Calculated properties

Q: What does DFT (r2SCAN) give for YScNi in P4/mbm, tetragonal?
A: The volume is 21 Å³ per atom.

Task: estimate the r2SCAN+rVV10 result for Th2Ge2As in I4/mmm, tetragonal.
Answer: volume 25 Å³ per atom

Q: What does DFT (r2SCAN) give for Y2BiO4I in P4/mmm, tetragonal?
A: The volume is 19 Å³ per atom.

Task: estimate the DFT (r2SCAN) result for NaSb(BO3)2 in R-3, rhombohedral.
Answer: volume 11 Å³ per atom

Q: What does DFT (r2SCAN) give for KZr4Se5 in P63/mmc, hexagonal?
A: The volume is 22 Å³ per atom.

Q: What does DFT (PBEsol) give for RhPd2AuBe2 in P4/mmm, tetragonal?
A: The volume is 12 Å³ per atom.

Task: estimate the DFT (r2SCAN) result for NiRh2Te4 in C2/m, monoclinic.
Answer: volume 22 Å³ per atom

Task: estimate the DFT (r2SCAN) result for YMgSi in I4/mmm, tetragonal.
Answer: volume 22 Å³ per atom

Task: estimate the DFT (r2SCAN) result for Ni3GaBi2 in R-3m, rhombohedral.
Answer: volume 17 Å³ per atom

Q: What does r2SCAN+rVV10 give for aluminum antimonate in I41md, tetragonal?
A: The volume is 10 Å³ per atom.

Q: What does DFT (r2SCAN) give for TiP4 in C2/c, monoclinic?
A: The volume is 17 Å³ per atom.

Task: estimate the DFT (r2SCAN) result for ThIrGe2 in Immm, orthorhombic.
Answer: volume 20 Å³ per atom

Q: What does DFT (r2SCAN) give for Cs3KF4 in Pm-3m, cubic?
A: The volume is 26 Å³ per atom.

Q: What does r2SCAN+rVV10 give for RbLaPt4 in R-3m?
A: The volume is 20 Å³ per atom.

Q: What does r2SCAN+rVV10 give for Sc4C2PI in P63/mmc, hexagonal?
A: The volume is 17 Å³ per atom.

Q: What does DFT (r2SCAN) give for Li2Lu2Cu2P3 in P-3m1, trigonal?
A: The volume is 16 Å³ per atom.

Task: estimate the DFT (r2SCAN) result for NdIrSi in I41md.
Answer: volume 21 Å³ per atom

Q: What does r2SCAN+rVV10 give for BaThSb in I4/mmm, tetragonal?
A: The volume is 36 Å³ per atom.

Q: What does DFT (r2SCAN) give for YZrSb in I4/mmm?
A: The volume is 25 Å³ per atom.

Q: What does DFT (r2SCAN) give for Dy2Ni2Al in Immm, orthorhombic?
A: The volume is 18 Å³ per atom.

Q: What does DFT (r2SCAN) give for TiV2Ru5Ge2 in R-3m, rhombohedral?
A: The volume is 14 Å³ per atom.

Task: estimate the r2SCAN+rVV10 result for Cu2B3N3I2 in P321, trigonal.
Answer: volume 17 Å³ per atom

Q: What does DFT (r2SCAN) give for Ni3RhAs8 in P2/m, monoclinic?
A: The volume is 17 Å³ per atom.

Q: What does DFT (r2SCAN) give for HgIn2Se4 in I-4?
A: The volume is 29 Å³ per atom.
Experimentally, it has a volume of 28.00 Å³/atom (diffraction).